Computed values

| Formula | Space group | System | Theory | Remark | Result | measured |
|---|---|---|---|---|---|---|
| rhombohedral perovskite NbKO3 | - | (0001) in-plane biaxial strain of -0.75% | RPBE | - | volume per atom 13.8 Å^3/atom | unstrained NbKO3 (P4mm): volume = 12.98 Å³/atom (diffraction) |
| B3N2P | Imm2 | - | PET-OMAD-S (machine-learned potential) | without LO-TO splitting | highest Γ-point phonon frequency 1007 cm^-1 | - |
| CaLi2GeO4 | I-42m | (001) in-plane biaxial strain of +3% | PBEsol | - | G_VRH 49.09 GPa; Young's modulus (Voigt–Reuss–Hill average) 122.6 GPa; elastic constant C11 185.2 GPa; elastic constant C12 17.51 GPa; elastic constant C13 55.77 GPa | - |
| TaWSi | Ima2 | lattice parameters set to HfTaSi values | PBEsol | - | density of states N(E) averaged over approximately EF ± 0.2 eV 0.781 states/eV per atom; free-carrier plasma energy averaged over all directions 3.838 eV; product of resistivity and electron mean free path, averaged over directions 12.59 10⁻¹⁶ Ω m² | - |
| NbMoCo6 | P-6m2 | - | PBEsol | without LO-TO splitting | highest Γ-point phonon frequency 309 cm^-1 | - |
| Ru2GeHf | P4/mmm | - | PBEsol | without LO-TO splitting | highest Γ-point phonon frequency 237 cm^-1 | - |
| fluorite-type SrCl2 | - | ε_biax = +3% in the (001) plane, all other strains zero | LDA | without LO-TO splitting | highest Γ-point phonon frequency 189 cm^-1 | - |
| HfSiC2 | P3m1 | - | PBEsol | doubtful | directionally averaged hole effective mass (harmonic mean) 0.970 m₀ | - |
| Nb3W | Fm-3m | - | PET-OMAD-S (machine-learned potential) | - | B0 176 GPa | - |
| NaNCO | R3m | - | SCAN | - | calculated band gap Eg 4.95 eV | - |
| CuAu-type BiNa | - | - | LDA | - | density of states N(E) averaged over approximately EF ± 0.2 eV 0.357 states/eV per atom; mean magnitude of the group velocity on the Fermi surface 11.03 10⁵ m/s | - |
| AlGa3As4 | R3m | - | LDA | - | calculated band gap Eg 0.67 eV | Ga0.75Al0.25As (alloy, F-43m): band gap = 1.81 eV (film, 300 K, direct, reflectivity) |
| TaTiC2 | P4/mmm | - | revPBE | - | density of states N(E) averaged over approximately EF ± 0.2 eV 0.292 states/eV per atom; mean magnitude of the group velocity on the Fermi surface 6.869 10⁵ m/s | - |
| BNO4 | I-4 | - | PBEsol | without LO-TO splitting | highest Γ-point phonon frequency 981 cm^-1 | - |
| Ga2Au | Fm-3m | - | PBEsol | doubtful | EPC constant λ 0.517 | electron–phonon coupling constant = 0.442 (fluorite, single crystal, by McMillan's formula, from measured Tc, assuming mu* = 0.1) |
| Li2O | Fm-3m | under 2.5 GPa | PBEsol | - | G_VRH 77.01 GPa; Young's modulus (Voigt–Reuss–Hill average) 181.5 GPa; elastic constant C11 222.5 GPa; elastic constant C12 29.70 GPa; elastic constant C44 66.25 GPa | Li2O (Fm-3m) at ambient pressure: Young's modulus = 140 GPa (ceramic), C11 = 202 GPa (300 K, inelastic neutron scattering), C12 = 25 GPa, C44 = 59 GPa (300 K, inelastic neutron scattering) |
| B4Sb3P | P-43m | - | PET-OMAD-S (machine-learned potential) | - | G_VRH 72.30 GPa; Young's modulus (Voigt–Reuss–Hill average) 179.4 GPa; maximum zone-centre phonon frequency ω_max of the modelled cell 661.7 cm^-1; ΔE_mix vs. F-43m BP and F-43m BSb 77.08 meV per atom; Poisson's ratio (Hill) 0.240; empirically predicted hardness HV 10.92 GPa | - |
| rock-salt AgBr | - | under 2 GPa | PET-OMAD-S (machine-learned potential) | - | G_VRH 10.24 GPa; Young's modulus (Voigt–Reuss–Hill average) 29.07 GPa; elastic constant C11 93.20 GPa; elastic constant C12 43.91 GPa; elastic constant C44 5.15 GPa; Poisson's ratio (Hill) 0.420 | AgBr (Fm-3m) at ambient pressure: Young's modulus = 24.7 GPa, C11 = 56 GPa (single crystal, 298 K); AgBr (cubic, Fm-3m) at ambient pressure: C12 = 32.8 GPa (single crystal, 298 K), C44 = 7.25 GPa (single crystal, 298 K); AgBr (rock salt, Fm-3m) at ambient pressure: shear modulus = 8.78 GPa (single crystal, 300 K, Hill average of measured single-crystal constants, ultrasonic pulse), Poisson's ratio = 0.399 (single crystal, 300 K, Hill average of measured single-crystal constants, ultrasonic pulse) |
| Cu2TlSe2 | I4/mmm | - | PBEsol | - | formation energy per atom -0.24 eV per atom | formation enthalpy = -118.6 kJ/mol, or -0.2459 eV/atom (298 K, EMF of cells with a Cu+ solid electrolyte) |
| Al2Ti3HfC2 | P3m1 | - | r2SCAN | - | elastic constant C33 282.5 GPa; elastic constant C44 116.0 GPa; Poisson's ratio (Hill) 0.176; longitudinal wave velocity of the polycrystalline aggregate 7.284 km/s; transverse acoustic velocity vT in polycrystalline form 4.567 km/s; Debye temperature ΘD from the average sound velocity 613.2 K | - |
| HgCdSe2 | P-4m2 | - | LDA | - | formation energy per atom -0.35 eV per atom | - |
| PbMg2 | Fm-3m | - | PBEsol | - | density of states N(E) averaged over approximately EF ± 0.2 eV 0.098 states/eV per atom; G_VRH 22.76 GPa; Young's modulus (Voigt–Reuss–Hill average) 57.18 GPa; elastic constant C11 65.39 GPa; elastic constant C12 25.92 GPa; elastic constant C44 25.04 GPa | shear modulus = 28.3 GPa, Young's modulus = 68.2 GPa, C11 = 71.7 GPa, C12 = 22.1 GPa, C44 = 30.9 GPa |
| AlWN2 | P3m1 | - | PET-OMAD-S (machine-learned potential) | - | min. optical phonon freq. at Γ (imag. as negative) 280.4 cm^-1 | - |
| L12 AuAg3 | Pm-3m | lattice parameters set to Ag3In values | r2SCAN | - | mean magnitude of the group velocity on the Fermi surface 10.68 10⁵ m/s; free-carrier plasma energy averaged over all directions 8.117 eV; product of resistivity and electron mean free path, averaged over directions 10.22 10⁻¹⁶ Ω m² | - |
| ZrHfN2 | P-6m2 | - | PBEsol | - | resistivity ρ at 300 K 14.9 μΩ·cm | - |
| AgRh | P3m1 | - | PBEsol | - | resistivity–mean free path product in the basal plane 6.785 10⁻¹⁶ Ω m²; ρλ along the c-axis 13.72 10⁻¹⁶ Ω m² | - |
| α-AlLiO2 | R-3m | - | r2SCAN | - | volume per atom 8.0 Å^3/atom | AlLiO2 (P41212): volume = 10.52 Å³/atom (diffraction) |
| NbP2 | C2/m | - | PET-OMAD-S (machine-learned potential) | - | B0 146 GPa | - |
| Na3AgBr4 | Pm-3m | - | r2SCAN+D3(BJ) | doubtful | directionally averaged hole effective mass (harmonic mean) 0.595 m₀ | - |
| AlGaN2 | P3m1 | - | HSE06@PBE | - | calculated band gap Eg 4.22 eV | - |
| face-centered cubic Ir | - | (001) in-plane biaxial strain of +3% | PET-MAD-S 1.6 (machine-learned potential) | - | E(ε) − E(0) 39.69 meV per atom; average in-plane stress (σxx + σyy)/2 (tensile > 0) 14.57 GPa | - |
| rutile-type SiO2 | - | under 5 GPa | PBEsol | without LO-TO splitting | highest Γ-point phonon frequency 947 cm^-1 | SiO2 (rutile (stishovite), P42/mnm) at ambient pressure: highest zone-centre phonon = 967 cm⁻¹ (Raman scattering) |